Calculated properties

[r²SCAN] sodium strontium oxide Na2SrO2 (space group P-3m1), (11-20) facet, 9.4 Å thick: E_vac − E_VBM = 3.66 eV
[vdW-DF-C09] TaIrSi (space group Pnma): DOS within ~0.4 eV of EF = 0.313 states/eV per atom
[LDA+U] Cl2CrO2Tl (space group Pmm2), freestanding sheet, 1 monolayer: magnetization M = 0.50 μB/atom
[HSE] palladium indium fluoride Pd2InF8 (space group C2/m), neutral F vacancy (site 3 of 3), 33-atom simulation cell (remark: doubtful: the average over energy may be far from the value at the Fermi level itself, and can even change the other way): DOS within ~0.4 eV of EF = 0.131 states/eV per atom
[r2SCAN+SOC] Ba3SnN (space group Pm-3m): DOS within ~0.4 eV of EF = 1.120 states/eV per atom
[HSE] scandium(III) sulfide (space group Fddd), Br incorporated on the S sublattice (site 2 of 2), site fraction 1/24: computed largest gap near EF = 1.984 eV, computed gap between the highest occupied and lowest unoccupied levels = 0.000 eV [experiment: undoped Sc2S3 (Fddd): band gap = 2.8 eV]
[vdW-DF-cx] calcium zirconium iridium silicide CaZrIr4Si4 (space group P4/mmm), Pt incorporated on the Ir sublattice, site fraction 1/12: DOS within ~0.4 eV of EF = 0.317 states/eV per atom
[r²SCAN] Ca2Ag (space group I4/mmm), (100) surface, 9.2 Å film: γ_surf = 0.75 J/m^2
[r2SCAN+D3(BJ)-ATM] potassium lithium sulfide KLiS (space group P63/mmc): ΔHf = -1.44 eV per atom
[OFR2] SeSi2TeZr2 (space group P4mm), S incorporated on the Se sublattice, doped with 25% sulfur (remark: doubtful: differences from other cells or methods may come from unequal k-meshes, smearings or other settings): DOS within ~0.4 eV of EF = 0.185 states/eV per atom
[HISS] Rh-Pt compound RhPt2 (space group I41/amd), (001) facet, 5.8 Å thick (remark: doubtful: it includes the strain energy of another functional's geometry): γ_surf = 2.44 J/m^2
[r²SCAN] Ta-Co-Cu-Al compound TaCoCuAl (space group P4mm), (110) facet, 6.0 Å thick: computed electronic band gap = 0.00 eV
[r2SCAN+rVV10] Ru-Ir-Co compound RuIr4Co3 (space group P4/mmm), (110) facet, 3.7 Å thick: computed electronic band gap = 0.00 eV
[PET-OMat-S (machine-learned potential)] Pd-Al compound Pd5Al3 (space group Pbam), Au incorporated on the Pd sublattice (next to 5 Al and 7 Pd), site fraction 1/20: substitution energy E_sub = 0.70 eV
[GGA-PBEsol] In3BiTe4 (space group Pmmn), Zn substituting for In (site 2 of 2), 1 in 12: a-axis lattice constant = 6.220 Å, unit-cell parameter b = 12.45 Å, lattice constant c = 6.220 Å, average nearest-neighbor distance at the 6-coordinate dopant site = 2.954 Å, volume change per atom = -1.305 %
[r²SCAN] AlGaSSeTe (space group P1): average volume per atom = 26.8 Å³/atom
[vdW-DF] AgCNO (space group Cmcm), Cr incorporated on the Ag sublattice, doped with 12.5% chromium: total spin magnetic moment of the cell = 4.92 Bohr magnetons, maximum site-projected spin moment = 3.953 Bohr magnetons
[r2SCAN+SOC] ZrNi4Ga (space group F-43m): DOS within ~0.4 eV of EF = 0.794 states/eV per atom
[GGA-PBEsol] InO7ScSi2 (space group C2): ΔHf = -2.81 eV per atom
[LDA] Ru4Ni3 (space group C2/m), (001) surface, 15.2 Å film: DOS within ~0.2 eV of EF = 1.188 states/eV per atom
[r²SCAN] Pb3SSe2 (space group P21/m), (010) facet, 6.4 Å thick: conduction band minimum below the vacuum level = 3.86 eV
[r²SCAN] AsN2PSr4Zn2 (space group Pm): average electron effective mass = 0.71 m₀
[r²SCAN] Ta-V-W compound TaV2W3 (space group P4/mmm), neutral vanadium vacancy, 24-atom simulation cell: mean radial displacement of the defect's first coordination shell (positive outward) = -0.043 Å, displacement d_max of the most displaced host atom = 0.052 Å
[GGA-PBEsol] Li2BaMg2Si2 (space group R-3m): average volume per atom = 21.9 Å³/atom [experiment: volume = 22.52 Å³/atom (293 K, diffraction)]
[r²SCAN] titanium nitride Ti4N3 (space group I4/mmm), (100) facet, 8.4 Å thick: γ_surf = 1.65 J/m^2
[r²SCAN] Ni2SnSb (space group Pmmn), (100) surface, 11.9 Å film: mean nearest-neighbour (NN) spacing = 2.519 Å, extent of the slab's atomic coordinates along the surface normal = 10.03 Å, minimum nearest-neighbour distance = 2.462 Å
[vdW-DF3-opt1] lanthanum palladium germanide La2PdGe2 (space group C2/m), (010) facet, 8.8 Å thick: DOS within ~0.2 eV of EF = 0.665 states/eV per atom
[r²SCAN] BeZn3SeS3 (space group R3m): ΔHf = -0.98 eV per atom
[GGA-PBEsol] Cd4Se2Te3Zn (space group Imm2): lowest optical-branch frequency at the BZ center (negative for an imaginary mode) = 29.55 cm-1
[GGA-PBEsol] Ca-Au-Ga-Al compound CaAu2GaAl (space group I-4m2), (100) facet, 8.3 Å thick: vacuum work function = 3.98 eV
[HSE] Pd-Ag-Sn compound PdAgSn4 (space group P4/mmm), (101) facet, 3.8 Å thick (remark: doubtful: it includes the strain energy of another functional's geometry): γ_surf = 0.50 J/m^2
[MGGAC] lead hafnate (space group P21/m), Sb incorporated on the Pb sublattice, doped with 12.5% antimony (remark: doubtful): total spin magnetic moment of the cell = 0.333 Bohr magnetons, maximum site-projected spin moment = 0.018 Bohr magnetons